DFT results

DFT-PBEsol run on trigonal ordered Cd0.25Zn0.75S0.5Te0.5 (11-20) surface in No. 156, 6.2 Å thick layer finished: CBM depth below vacuum = 3.68 eV
r2SCAN-L run on Mg3Ga2Al, (010) film, about 7 Å thick ({001} on the underlying tetragonal axes), with In for the outermost Mg (remark: doubtful) finished: DOS near EF (about ±0.2 eV) = 0.421 states/eV per atom
r2SCAN+rVV10 run on tetragonal CaFeCoC2 (calcium iron cobalt carbide) in No. 119, (100)-oriented surface, 6.8 Å thick layer finished: CBM depth below vacuum = 4.29 eV
DFT-PBEsol run on InAl2BN4 in P-42m, neutral N vacancy, 32-atom cell finished: calculated largest energy gap near the Fermi level = 2.320 eV, calculated HOMO-LUMO energy gap ΔEHL = 0.000 eV
DFT (LDA) run on intermetallic CoPt4, (10-11) surface slab, around 7 Å thick, {733} surface in the parent cubic setting, substitutional Ir on the outermost Pt sites finished: DOS near EF (about ±0.2 eV) = 1.624 states/eV per atom, degree of spin polarisation around EF = -9.85 %, largest atomic spin magnetic moment = 1.814 μ_B
PET-MAD-S 1.6 (machine-learned potential) run on monoclinic La4GePTe2 in No. 10, neutral Te_Ge center, 32-atom supercell, referenced to the pure elements finished: ΔEf = -1.62 eV
hybrid DFT (HSE06) run on triclinic ordered VPtS1.5Se2.5 in No. 1, Sb_V center (next to 3 S and 3 Se), 1 in every 4 substituted (remark: doubtful: it includes the strain energy of another functional's geometry) finished: substitution energy = 2.29 eV
revTPSS run on monoclinic AlB2AsPSb in No. 8 (remark: doubtful: it includes the strain energy of another functional's geometry) finished: mixing energy relative to AlB2P2Sb and AlB2As2Sb in the P3m1 structure = 0.545 meV per atom
DFT (LDA) run on monoclinic RbAlS2 (rubidium aluminum sulfide) in No. 15 finished: shear modulus (VRH average) = 10.90 GPa, polycrystalline Young's modulus (Hill) = 28.16 GPa, median energy of optical excitations = 6.930 eV, Poisson's ratio from the Hill-averaged bulk and shear moduli = 0.292, polycrystalline longitudinal elastic wave velocity vl = 3.613 km s⁻¹, vt (polycrystal) = 1.960 km s⁻¹
vdW-DF2 run on monoclinic In7As5Sb2 in No. 8, neutral V_In center (site 4 of 7), 42-atom supercell, referenced to the pure elements (remark: doubtful: it includes the strain energy of another functional's geometry) finished: ΔEf = -0.12 eV
HSEsol run on Zr2InN in Cmcm, (001) surface, 9.2 Å film finished: vacuum work function = 3.51 eV
DFT (r2SCAN) run on monoclinic In3Ga2Al2Sb7 (indium gallium aluminum antimonide) in No. 8, neutral V_Sb center (site 5 of 7), 42 atoms/cell finished: average displacement of first-nearest-neighbor atoms away from the defect site = -0.385 Å, maximum displacement of a host atom from its unrelaxed position = 0.591 Å
DFT-PBEsol run on orthorhombic ordered In0.875Ga0.125P0.25As0.75 in No. 25, neutral V_As center (site 3 of 4), 32-atom supercell, referenced to the pure elements finished: ΔEf = 2.38 eV
GAM run on Zr2GaSb3 in P-4m2, Pb substituting for Ga, 1 in 4 finished: substitution energy = 1.80 eV
DFT (r2SCAN) run on orthorhombic intermetallic Mo2Rh5Co in No. 38, neutral V_Mo center (site 2 of 2), 32-atom supercell, referenced to the pure elements finished: ΔEf = 2.60 eV
DFT (LDA) run on tetragonal intermetallic SrMg4Pd2 in No. 136, Au_Pd center, 1 in every 8 substituted finished: DOS near EF (about ±0.4 eV) = 0.424 states/eV per atom
DFT-PBEsol run on hexagonal intermetallic Mg6RhBi2 in No. 189 (remark: doubtful) finished: DOS near EF (about ±0.2 eV) = 0.278 states/eV per atom
rev-vdW-DF2 run on WMo2S4Te2 in Cm, sheet, 2 layers finished: hole effective mass (harmonic mean over directions) = 2.820 m_0
hybrid DFT (HSE06) run on orthorhombic TiNbW4N6 (titanium niobium tungsten nitride) in No. 25, P_N center (site 1 of 4), 1 in every 12 substituted finished: substitution energy = 2.03 eV
DFT (r2SCAN) run on rhombohedral Cd7Se2Te5 in No. 160, Au_Cd center (site 4 of 7), 1 in every 21 substituted (remark: doubtful: the moment doesn't fit the electron count, so bands are partly filled on this k-mesh) finished: total spin moment per cell = 0.556 μ_B, largest atomic spin magnetic moment = 0.100 μ_B
DFT-PBEsol run on orthorhombic intermetallic Ir2Ni5Ga in No. 69, Ge_Ga center, 1 in every 4 substituted finished: DOS near EF (about ±0.4 eV) = 1.347 states/eV per atom
r2SCAN+rVV10 run on monoclinic CoCrS2Br2 in No. 11, ultrathin sheet, 2 monolayers (remark: doubtful) finished: cleaving energy = 0.32 J m⁻²
DFT-PBEsol run on 1T-NbS2 in P-3m1, Ta substituting for Nb, 1 in 9 (remark: doubtful: it includes the strain energy of another functional's geometry) finished: substitution energy = -0.22 eV
mBEEF run on hexagonal CaP (calcium phosphide) in No. 189, Pb_P center (site 1 of 2), 1 in every 18 substituted (remark: doubtful: it includes the strain energy of another functional's geometry) finished: substitution energy = 2.66 eV
MACE-MPA-0 (machine-learned potential) run on CsKNa2TeSe in Pm finished: shear modulus (VRH average) = 8.66 GPa, polycrystalline Young's modulus (Hill) = 22.27 GPa, Γ-point frequency of the computational cell's topmost phonon branch = 185.4 cm^-1, mixing energy relative to CsKNa2Te2 and CsKNa2Se2 in the P21/m structure = 9.454 meV per atom, Poisson's ratio from the Hill-averaged bulk and shear moduli = 0.286, polycrystalline longitudinal elastic wave velocity vl = 2.945 km s⁻¹
DFT (r2SCAN) run on FeAlSi in I4mm, neutral Fe-on-Si antisite, 27-atom cell finished: average displacement of first-nearest-neighbor atoms away from the defect site = -0.003 Å, maximum displacement of a host atom from its unrelaxed position = 0.133 Å
DFT-PBEsol run on hexagonal Ta4AlC3 (tantalum aluminum carbide) in No. 194, Pd_Ta center (6-fold site), 12.5% Pd doping finished: DOS near EF (about ±0.4 eV) = 0.281 states/eV per atom
vdW-DF3-opt2 run on trigonal intermetallic RhAuSn2 (11-20) surface in No. 164, 10.4 Å thick layer (remark: doubtful: it includes the strain energy of another functional's geometry) finished: E_surf = 1.14 J m⁻²
hybrid DFT (HSE06) run on AlB2-type ZrB2 in No. 191, W_Zr center, 1 in every 8 substituted finished: DOS near EF (about ±0.4 eV) = 0.142 states/eV per atom
DFT (r2SCAN) run on tetragonal intermetallic EuGa2Al2 (100) surface in No. 139, 6.3 Å thick layer (remark: doubtful) finished: degree of spin polarisation around EF = 46.84 %
AM05 run on hexagonal V2ZnN (vanadium zinc nitride) in No. 194, (10-10)-oriented surface, 9.9 Å thick layer (remark: doubtful: it includes the strain energy of another functional's geometry) finished: E_surf = 2.92 J m⁻²
DFT (r2SCAN) run on monoclinic ordered Mg0.25Zn0.75O in No. 12, Ni_Zn center (site 2 of 2), 16.7% Ni doping finished: calculated largest energy gap near the Fermi level = 0.830 eV, calculated HOMO-LUMO energy gap ΔEHL = 0.830 eV; vs experiment: Mg0.25Zn0.75O (alloy, wurtzite, P63mc): band gap = 3.8 eV (film, 300 K, optical absorption)